First-principles data

| formula | symmetry | system | theory | result | measured |
|---|---|---|---|---|---|
| Ge5Si9 | R3m, #160 | (10-10)-plane biaxial strain: -0.5% | Tersoff (force field) | strain energy 0.595 meV per atom; avg. in-plane stress (+ = tension) -0.932 GPa | - |
| 2H-tungsten diselenide | - | (0001)-plane biaxial strain: +1% | SevenNet-l3i5+D3(BJ) (machine-learned potential) | strain energy 2.725 meV per atom; avg. in-plane stress (+ = tension) 2.154 GPa | - |
| AgCd2AlS4 | Pmn2_1, #31 | (001)-plane biaxial strain: +3% | PBE | computed band gap Eg 1.47 eV | - |
| rock-salt magnesia | - | (001)-plane biaxial strain: -0.8% | PBE | lowest Γ-point phonon frequency excluding acoustic modes (imaginary reported as negative) 352.0 1/cm; average ε∞ 3.150; n∞ (orientational average) 1.775; birefringence n∥ − n⊥ relative to the optic axis 0.009 | unstrained MgO (Fm-3m): refractive index = 1.736 (visible spectrum); unstrained MgO (rocksalt, Fm-3m): electronic permittivity = 2.95 (single crystal, 295 K, infrared reflectance) |